First-principles data

formula, space group, system, functional, remark, result, experimental value
zinc blende ZnTe, -, -, r²SCAN + SOC, -, undoped conductivity over relaxation time (900 K) 0.00020 ×10¹⁸ per Ω m s, -
ZnFeGaO4, "Imma, #74", at 600 K, r²SCAN+U, -, median free path (heat carriers) 70 nm; median speed (heat carriers) 3.6 km/s; median lifetime (heat carriers) 13 ps, -
Sr3PtO6, "R-3, #148", at 600 K, DFT-r2SCAN, -, cubic forces at classical thermal displacements percent of harmonic 22; four phonon percent of heat carrying phonons scattering 8; tunnelling percent of conductivity 16, -
HfSeS, "P3m1, #156", -, DFT-r2SCAN, -, powder d 39.6 pm/V; largest d with pump and harmonic polarised alike 59.1 pm/V; Miller ratio 0.089 pm/V, -
Li2FeF5, "C2/c, #15", at 300 K, r²SCAN+U, -, lattice thermal conductivity (a) 1.9 W/(m K); lattice thermal conductivity (b) 2.1 W/(m K); lattice thermal conductivity (c) 2.5 W/(m K), -
NdZnSbO, "P4/nmm, #129", at 300 K, DFT-r2SCAN, -, frequency below which heat is carried (50%) 52 cm-1; frequency below which heat is carried (90%) 349 cm-1, -
YF3, "P-3c1, #165", -, DFT-r2SCAN, -, electronic permittivity 2.65; ionic permittivity 11.1; refractive index 1.63; birefringence 0.011; reflectance below the gap 0.057; electronic polarisability 3.90 Å³ per formula unit, "YF3 (Pnma): electronic permittivity 2.453 (along c, 295 K, polarized infrared reflectance), refractive index 1.46 (at 2500 nm)"
LaV3O9, "C2221, #20", electron transport, r²SCAN + SOC, "The electrons are so heavy that they may hop rather than move in bands, which the calculation assumes", Seebeck coefficient at 900 K (doping 1e+18 per cm³) -806 μV/K; Seebeck coefficient at 900 K (doping 1e+19 per cm³) -607 μV/K; Seebeck coefficient at 900 K (doping 1e+20 per cm³) -409 μV/K; Seebeck coefficient at 900 K (doping 1e+21 per cm³) -213 μV/K, -
antiperovskite Ca3GeN, -, -, DFT-r2SCAN, -, mean phonon frequency (Ca) 174 cm-1; mean phonon frequency (Ge) 93 cm-1; mean phonon frequency (N) 372 cm-1, -
TbFe3(BO3)4, R32, -, r²SCAN+U and HSE06, signs depend on the cell's orientation, piezoelectric stress coefficient (e11) -0.89 C/m²; piezoelectric stress coefficient (e14) 0.34 C/m², -
TlCuHfS3, "Cmcm, #63", at 300 K, DFT-r2SCAN, -, lattice thermal conductivity (a) 2.3 W/(m K); lattice thermal conductivity (b) 0.37 W/(m K); lattice thermal conductivity (c) 2.0 W/(m K), -
MgTa2O6, "Pbcn, #60", -, DFT-HSE06, -, electronic permittivity 3.99; refractive index 2.00; birefringence 0.145; reflectance below the gap 0.111; electronic polarisability 12.2 Å³ per formula unit, "MgTa2O6 (P42/mnm): refractive index 2.18 (along c, direct focusing in a polarizing microscope)"
CdZn3Se4, P-4m2, -, r²SCAN + SOC, -, "undoped conductivity over relaxation time (a, 900 K) 0.00051 ×10¹⁸ per Ω m s; undoped conductivity over relaxation time (c, 900 K) 0.00049 ×10¹⁸ per Ω m s", -
Ca2Cu(PO4)2, C2/m, -, DFT-r2SCAN, -, net moment 0.00 μB/atom, -
IrS4, P21/c, at 600 K, r²SCAN+rVV10, -, median speed (heat carriers along the best direction) 2.8 km/s; median lifetime (heat carriers along the best direction) 13 ps, -
Sc2AlSi2, "P4/mbm, #127", Al 2p3/2 core-level photoemission, DFT-HSE06, -, binding energy from the Fermi level 73.22 eV, -